At the PET-OMAD-S+D3(BJ) (machine-learned potential) level, W2Mo2S3Se5 [P3m1] (at 4 GPa) shows a volume per atom of 17.0 A^3/atom.

At the DFT (PBEsol) level, ordered Ga₀.₈Al₀.₂N [R3̄m] shows a volume per atom of 9.2 A^3/atom.

At the PET-OMat-S (machine-learned potential) level, Ge1 Si11 [Cm] shows a volume per atom of 20.6 A^3/atom.

Measurements on unstrained LiCoO2 (R-3m) find a volume of 8.06 Å³/atom (diffraction). According to revPBE, layered LiCoO₂ [R3̄m] (uniaxial [0001] strain of +3%) has a volume per atom of 8.7 A^3/atom.